Simulation summary

orthorhombic Mn-Hg-Ga compound MnHg₂Ga₂ [Fmmm, No. 69], -3.6% equibiaxial strain in (001), other strain components zero by DFT-PBEsol (remark: not the ground state) → density of states within about 0.2 eV of the Fermi energy 0.528 states/eV per atom, electron spin polarization in an energy window around EF -94.21 %, largest local magnetic moment (spin contribution) 1.163 μB, energy difference ΔE with respect to the unstrained lattice 39.04 meV atom⁻¹, ⟨σ∥⟩ (tension positive) -9.543 GPa
orthorhombic Ag₂ClBr [Imma, No. 74] by PET-MAD-S 1.6 (machine-learned potential) → formation energy from the elements -0.58 eV atom⁻¹
Pt2Pd2GeSi3 [Pm] by DFT-PBE → density of states within about 0.2 eV of the Fermi energy 0.254 states/eV per atom
orthorhombic Au-Ni-In compound Au₂NiIn [Pmmm, No. 47] by rev-vdW-DF2 → formation energy from the elements -0.07 eV atom⁻¹
TaMoSe4, sheet, +2% uniaxial strain in its plane, at right angles to a shortest lattice vector by LDA (VWN) → density of states within about 0.2 eV of the Fermi energy 0.572 states/eV per atom
LiOH [P4/nmm], +1% biaxial strain in the (001) plane by rev-vdW-DF2 → me* 0.67 m₀
rhombohedral zinc indium gallium oxide (Zn₂InGa₃O₈) [R3̄m, No. 166] by DFT-PBE (remark: doubtful) → directionally averaged hole effective mass (harmonic mean) 2.693 m₀
monoclinic Ag₂H₂OS [Pm, No. 6] by PBEsol+U (remark: doubtful: the gap is so narrow that the bands may be crossed or inverted) → calculated energy gap 0.02 eV
Ga4Al4NP7 [Cm], +3.6% shear strain between [001] and [010] by DFT-PBE → calculated minimum vertical band gap 0.327 eV
trigonal CdZnSSe [P3m1, No. 156], uniaxial strain ∥ [0001]: -3.6% by DFT-PBEsol → calculated energy gap 1.30 eV; vs expt.: Cd0.5Zn0.5S0.5Se0.5 (wurtzite, P63mc): band gap = 2.43 eV (film, 300 K, optical transmission)
rhombohedral ruthenium cobalt silicide (RuCo₃Si₈) [R3̄m, No. 166] by PET-OMat-S (machine-learned potential) → formation energy from the elements -0.40 eV atom⁻¹
CaPbRu2O6 [I-42m] by SevenNet-l3i5 (machine-learned potential) → minimum optical phonon frequency ω_min at the Γ point (imaginary modes negative) -133.9 cm⁻¹
orthorhombic SnSiO₄ [Pmmm, No. 47], under 10 GPa by HSE06@PBE → calculated minimum vertical band gap 3.826 eV
Fe2Co2Pd [I4mm], +2.25% biaxial strain in the (100) plane, other dimensions held by PET-OMat-S (machine-learned potential) → energy difference ΔE with respect to the unstrained lattice 13.93 meV atom⁻¹, ⟨σ∥⟩ (tension positive) 7.648 GPa
hexagonal sodium niobium sulfide (NaNbS₂) [P6₃/mmc, No. 194], -2.25% equibiaxial strain in (0001), other strain components zero by PET-MAD-S 1.6 (machine-learned potential) → energy difference ΔE with respect to the unstrained lattice 13.05 meV atom⁻¹, ⟨σ∥⟩ (tension positive) -5.374 GPa
hexagonal Mn-Ir-Pd compound Mn₆IrPd [P6̄m2, No. 187] by LDA (VWN) → density of states within about 0.2 eV of the Fermi energy 0.757 states/eV per atom